Simulation summary

Within BLYP, LaScF6 (Fm-3m) is found to have a calculated smallest direct gap of 6.638 eV.
Within rSCAN, RuW2N3 (Cm) is found to have a density of states within about 0.2 eV of the Fermi level of 0.292 states/eV per atom.
Within r2SCAN+SOC, GaIn2Te2Se (P-3m1) (+1.5% biaxial strain parallel to (11-20)) is found to have a volume of 27.3 Å³/atom.
RbBH4 (F-43m) (in the CsBH4 lattice) was studied in WC, where its calculated band gap equals 5.86 eV.
Within hybrid DFT (HSE06), Al2GaYN4 (Pmm2) (+2.4% [010] uniaxial strain) is found to have a volume of 12.3 Å³/atom.
AlNaSTe (I2_12_12_1) was studied in TASK, where its hole mass (harmonic mean over directions) equals 1.507 m_e.
BiOsNb (F-43m) (in the NbOsSb lattice) was studied in DFT (r2SCAN), where its calculated band gap equals 0.53 eV.
When unstrained CuGeO3 (Pmma) is measured, the volume is 11.95 Å³/atom (diffraction). Within r2SCAN+D3(BJ), orthorhombic CuGeO3 (Pmma) (-1% biaxial strain parallel to (001)) (remark: not the ground state) is found to have a volume of 11.6 Å³/atom.
Within HSE12, NbCrSr2O6 (C2/m) (P = 6 GPa) (remark: not the ground state) is found to have a net magnetic moment of 0.30 μB/atom.
In3GaTe2SeS (Cm) was studied in HISS, where its calculated band gap equals 1.50 eV.
Within DFT (r2SCAN), Pt3Au (Cmmm) is found to have a volume of 15.8 Å³/atom.
TiMg2 (P6/mmm) was studied in DFT (PBEsol), where its lowest optical phonon at the zone centre (negative if imaginary) equals -34.84 cm⁻¹.
Within vdW-DF2, WIr3O8 (Immm) is found to have a net magnetic moment of 0.00 μB/atom.
Within DFT (r2SCAN), ZnAl2Se4 (I-42m) is found to have an energy relative to the P-42m structure of -0.81 meV/atom.
ZnMg2S3 (P6_3/mcm) was studied in WC, where its calculated band gap equals 2.21 eV.
Within MACE-MPA-0 (machine-learned potential), ordered BaSr3.5Ca0.5Mg (I4mm) is found to have a bulk modulus of 14 GPa.